| Compound | Symmetry | System | Method | Calculated electronic band gap [eV] | expt. |
|---|---|---|---|---|---|
| As2CdO6 | P-31m, #162 | - | r²SCAN-L | 2.44 | - |
| Mg2O3Zn | P-6m2, #187 | - | DFT-PBEsol | 1.82 | - |
| S2Sb2Se | R-3m, #166 | ε_biax = -1.5% in the (0001) plane | PBE0-1/3 | 1.90 | S2Sb2Se (alloy, Pnma): band gap = 1.42 eV (film, optical transmission) |
| Al3PAs2 | I-4m2 | -1% biaxial strain in the (001) plane | DFT-HSE06 | 2.06 | - |
| P4S5 | P21 | - | HSE06+D3(BJ) | 3.24 | - |
| PtRh3 | Pm-3m, #221 | - | HSE12s | 0.00 | - |
| In2BP3 | I-4m2 | -3.6% biaxial strain in the (001) plane, other dimensions held | DFT-HSE06 | 0.74 | - |
| AlN | P42/mnm | - | HSE03 | 4.99 | AlN (wurtzite, P63mc): band gap = 6.0 eV (300 K) |
| Ca3GaHg2 | P4/mmm, #123 | fixed Ca3Ag2Ga cell | DFT-HSE06 | 0.00 | - |
| Mg3Zr2 | R-3m, #166 | - | rVV10 | 0.00 | - |
| CdGa4O8Zn | R3m, #160 | fixed CdZnIn4O8 cell | N12-SX | 1.99 | - |
| rock-salt BeO | - | - | DFT-r2SCAN | 9.44 | BeO (wurtzite, P63mc): band gap = 10.6 eV |